Calculated properties

WC predicts that RuCo4Si10 (space group C2/m) (at 2 GPa) has a volume of 12.9 Å³/atom.
PET-OMat-S (machine-learned potential) gives BST50 (space group I4mm) a volume of 12.9 Å³/atom.
PBE predicts that Cd2 Hg1 S5 Zn2 (space group Cm) ([010] axis strained uniaxially by +1%) has a volume of 23.7 Å³/atom.
vdW-DF-cx gives Co1 Fe1 Mn1 (space group I4mm) (remark: doubtful) a volume of 10.3 Å³/atom.
PBE predicts that Er2 Li7 V3 (space group P2/m) has a volume of 19.8 Å³/atom.
PW91 predicts that Ag2InSbO5 (space group P4mm) has a volume of 15.4 Å³/atom.
PET-MAD-S 1.6 (machine-learned potential) gives Br3 Cl3 La1 Y1 (space group P-6) ((0001) in-plane biaxial strain of +1.5%) a volume of 27.9 Å³/atom.
SevenNet-l3i5 (machine-learned potential) predicts that Zr4Nb2CN5 (space group Pm) has a volume of 12.0 Å³/atom.
PBEsol predicts that Fe3Co2Ni7 (space group Pmm2) has a volume of 10.6 Å³/atom.
LDA predicts that rocksalt cadmium oxide has a volume of 12.4 Å³/atom. When it is measured, the volume is 12.94 Å³/atom (diffraction).
MACE-MPA-0+D3(BJ) (machine-learned potential) predicts that Hg1 Mg2 S6 Zn3 (space group P3m1) has a volume of 21.5 Å³/atom.
LDA predicts that Bi1 In1 Ni3 (space group P-6m2) has a volume of 15.7 Å³/atom.
LDA predicts that α-quartz silica (space group P3221) has a volume of 12.3 Å³/atom. As measured, it has a volume of 12.56 Å³/atom (298 K, diffraction).
PBE predicts that MoWN2 (space group P-3m1) has a volume of 10.2 Å³/atom.
LDA predicts that Pb1 Sb2 Si1 (space group R3m) (pressure: 1 GPa) has a volume of 28.2 Å³/atom.
PBEsol predicts that Al8 Cu3 Pt1 (space group C222) ((100) in-plane biaxial strain of -1%) has a volume of 14.7 Å³/atom.
PBE gives Ni3 Pd1 (space group P-6m2) a volume of 12.2 Å³/atom.
PBEsol gives Cd1 S5 Zn4 (space group P3m1) a volume of 20.3 Å³/atom.
MACE-MPA-0 (machine-learned potential) predicts that B2 Co1 Fe2 Mn1 (space group Fmm2) has a volume of 8.8 Å³/atom.
LDA predicts that famatinite Cu3SbS4 (space group I-42m) has a volume of 18.6 Å³/atom. In the lab, Cu3SbS4 (I-42m) shows a volume of 19.55 Å³/atom (diffraction).
PBEsol gives Ge1 N2 O1 Si1 (space group Cc) a volume of 12.9 Å³/atom.
PBE gives Bi3 Sn5 (space group R3m) a volume of 31.4 Å³/atom.
PET-MAD-S 1.6 (machine-learned potential) predicts that Mg1 O2 Zn1 (space group P-3m1) ([11-20] axis strained uniaxially by -1.2%) has a volume of 9.4 Å³/atom.
r²SCAN gives bismuth sodium titanate (space group P4/mmm) a volume of 11.6 Å³/atom.